First-principles data

We ran PET-OMat-S+D3(BJ) (machine-learned potential) on AlGa4In2N7 in #44 and found that its E_f is -0.54 eV/atom.
Measurements on unstrained Ag (P63/mmc) find a volume of 17.81 Å³/atom (diffraction). We ran PET-OMat-S (machine-learned potential) on hcp Ag in P63/mmc (+2.4% biaxial strain in the (10-10) plane) and found that its mean atomic volume is 18.2 Å^3/atom.